{"compound": "CSi3O8", "space_group": "C2/m, no. 12", "method": "LDA", "average volume per atom [Å^3/atom]": 7.4}
{"compound": "α-Si3N4", "system": "+0.5% (0001) biaxial strain", "method": "PBE", "average volume per atom [Å^3/atom]": 10.8, "experiment": "unstrained Si3N4 (P31c): volume 10.49 Å³/atom (diffraction)"}
{"compound": "ordered Mg0.25Zn0.75O", "space_group": "P3m1, no. 156", "method": "SevenNet-0 (machine-learned potential)", "average volume per atom [Å^3/atom]": 12.4}
{"compound": "Cs2BiPO4", "space_group": "C2, no. 5", "method": "PET-OMat-S+D3(BJ) (machine-learned potential)", "average volume per atom [Å^3/atom]": 22.6}
{"compound": "TaWTe4", "space_group": "P-6m2", "system": "-2% biaxial strain in the (0001) plane", "method": "rev-vdW-DF2", "average volume per atom [Å^3/atom]": 25.4}
{"compound": "GaAlN2", "space_group": "P3m1", "method": "PET-OMAD-S+D3(BJ) (machine-learned potential)", "average volume per atom [Å^3/atom]": 10.7}
{"compound": "SnGeTe2", "space_group": "P4/mmm", "method": "LDA", "average volume per atom [Å^3/atom]": 28.1}
{"compound": "In3Ga2AlAs6", "space_group": "P-4m2, no. 115", "system": "+1.2% [100] uniaxial strain", "method": "PET-OMAD-S+D3(BJ) (machine-learned potential)", "average volume per atom [Å^3/atom]": 24.8}
{"compound": "ZnSnO3", "space_group": "R32", "system": "+2% biaxial strain in the (0001) plane", "method": "rigid-ion Morse (force field)", "average volume per atom [Å^3/atom]": 11.4}
{"compound": "Li2NbSe2", "space_group": "P-4m2, no. 115", "system": "P-4m2 atomic arrangement with 33% mixed pairs", "method": "rev-vdW-DF2", "average volume per atom [Å^3/atom]": 20.8}
{"compound": "rock-salt HfN", "method": "optB88-vdW", "average volume per atom [Å^3/atom]": 11.5, "experiment": "volume 11.53 Å³/atom (diffraction)"}
{"compound": "cubic CsPbF3", "space_group": "Pm-3m, no. 221", "system": "+1% [111] uniaxial strain", "method": "MACE-MPA-0 (machine-learned potential)", "average volume per atom [Å^3/atom]": 23.7, "experiment": "unstrained CsPbF3 (Pm-3m): volume 21.77 Å³/atom (diffraction)"}
{"compound": "ordered Sn0.375Si0.125Ge0.5", "space_group": "P3m1, no. 156", "method": "r²SCAN", "average volume per atom [Å^3/atom]": 26.9}
{"compound": "MgGeAs2", "space_group": "I-42d, no. 122", "method": "PBEsol", "average volume per atom [Å^3/atom]": 24.6}
{"compound": "SrPbTi2O6", "space_group": "P4/mmm, no. 123", "method": "PET-MAD-S 1.6 (machine-learned potential)", "average volume per atom [Å^3/atom]": 12.0}
{"compound": "NdMn2Si2", "space_group": "I4/mmm", "system": "+1% uniaxial strain along [001]", "method": "PET-OMat-S (machine-learned potential)", "average volume per atom [Å^3/atom]": 16.5, "experiment": "unstrained NdMn2Si2 (I4/mmm): volume 16.99 Å³/atom (diffraction)"}
{"compound": "bcc Au", "method": "PBE", "average volume per atom [Å^3/atom]": 18.0, "experiment": "Au (Fm-3m): volume 16.96 Å³/atom (diffraction)"}
{"compound": "Hg5Se4Te", "space_group": "I-4m2", "system": "-2% uniaxial strain along [001]", "method": "LDA", "average volume per atom [Å^3/atom]": 29.2}
{"compound": "RuMoP", "space_group": "P-62m", "method": "MACE-MPA-0 (machine-learned potential)", "remark": "doubtful: it relaxed to a cell whose proportions differ from the given one's by over 8%", "average volume per atom [Å^3/atom]": 13.5}
{"compound": "ordered Hf0.6Ti0.4N", "space_group": "R-3m, no. 166", "method": "PET-OMAD-S (machine-learned potential)", "average volume per atom [Å^3/atom]": 10.6}
{"compound": "NaYAsBr", "space_group": "R3m, no. 160", "system": "+2% (0001) biaxial strain", "method": "LDA", "average volume per atom [Å^3/atom]": 25.9}
{"compound": "ordered Hf0.5Ti0.5O2", "space_group": "Pmmn, no. 59", "system": "at 8 GPa", "method": "SevenNet-0 (machine-learned potential)", "average volume per atom [Å^3/atom]": 10.2}
{"compound": "Sr2ZrTiO6", "space_group": "P4/mmm, no. 123", "system": "at 4 GPa", "method": "rigid-ion Morse (force field)", "average volume per atom [Å^3/atom]": 13.0}
{"compound": "NbNiSi", "space_group": "F-43m, no. 216", "method": "PET-OMAD-S (machine-learned potential)", "average volume per atom [Å^3/atom]": 14.7}
{"compound": "SiO2", "space_group": "P6222, no. 180", "system": "-1% [0001] uniaxial strain", "method": "PET-OMAD-S (machine-learned potential)", "average volume per atom [Å^3/atom]": 13.8, "experiment": "unstrained SiO2 (P6222): volume 13.23 Å³/atom (diffraction)"}
{"compound": "Co3Fe", "space_group": "Pm-3m, no. 221", "method": "BLYP", "average volume per atom [Å^3/atom]": 11.6}
{"compound": "GaN", "system": "+1.2% [1-100] uniaxial strain", "method": "GFN1-xTB (tight binding)", "average volume per atom [Å^3/atom]": 13.0, "experiment": "unstrained GaN (P63mc): volume 11.52 Å³/atom (diffraction)"}
{"compound": "Ti4Al2CN", "space_group": "P-3m1, no. 164", "system": "+2.25% (0001) biaxial strain", "method": "PBEsol", "average volume per atom [Å^3/atom]": 13.7}
{"compound": "hexagonal LaCl3", "space_group": "P63/m, no. 176", "method": "LDA", "average volume per atom [Å^3/atom]": 24.9}
{"compound": "Mn2FeCo", "space_group": "Pmm2, no. 25", "method": "PET-OMat-S (machine-learned potential)", "average volume per atom [Å^3/atom]": 10.4}
{"compound": "In4C2Ge", "space_group": "R3m, no. 160", "system": "at 4 GPa", "method": "r2SCAN+rVV10", "average volume per atom [Å^3/atom]": 19.1}
{"compound": "CaB2SnO6", "space_group": "R-3, no. 148", "system": "at 3 GPa", "method": "PBEsol", "average volume per atom [Å^3/atom]": 10.8, "experiment": "CaB2SnO6 (R-3) at ambient pressure: volume 10.96 Å³/atom (diffraction)"}